| formula | space group | case | method | remark | mean atomic volume [Å³ per atom] | measured |
|---|---|---|---|---|---|---|
| wurtzite aluminum antimonide | P6_3mc | - | DFT-PBE | - | 30 | AlSb (F-43m): volume 28.86 Å³/atom (diffraction) |
| ZrSi3C4 | P3m1 | - | DFT-PBEsol | - | 12 | - |
| orthorhombic barium titanate | - | biaxially strained by -4.5% in the (010) plane | MACE-MPA-0 (machine-learned potential) | - | 13 | unstrained BaTiO3 (Amm2): volume 12.85 Å³/atom (diffraction) |
| Ga2AlP3 | P-3m1 | - | PET-OMat-S (machine-learned potential) | - | 17 | - |
| Ba2AuSbS4 | Pmmm | - | DFT-r2SCAN | - | 29 | - |
| Sr3YSi8 | R32 | - | DFT-r2SCAN | - | 23 | - |
| PtAl3 | R-3m | - | DFT-r2SCAN | - | 16 | - |
| Al4Sb3As | P-43m | - | DFT-PBEsol | - | 27 | - |
| YGaAl2N4 | C2/m | uniaxially strained by +0.5% along [100] | DFT-r2SCAN | - | 10 | - |
| Ti2SiGe | Pmmm | - | DFT-PBE | - | 15 | - |
| silver copper sulfide | Pnma | uniaxially strained by +0.5% along [010] | DFT-PBE | - | 19 | unstrained AgCuS (Pmc21): volume 17.58 Å³/atom (13 K, diffraction) |
| TiWAl6 | C2/m | uniaxially strained by +3% along [010] | EAM (force field) | doubtful: it relaxed to a cell whose proportions differ from the given one's by over 8% | 17 | - |
| Fe3CoPt4Ni4 | Pmm2 | -1% uniaxial strain along [100] | EAM (force field) | - | 12 | - |
| Rh3Pb2S2 | R-3m | - | DFT (LDA) | - | 18 | - |
| MoCrS4 | P-6m2 | biaxially strained by +2.4% in the (0001) plane | DFT (LDA) | - | 17 | - |
| Ta2NbVO10 | Pm | - | DFT-PBE | - | 14 | - |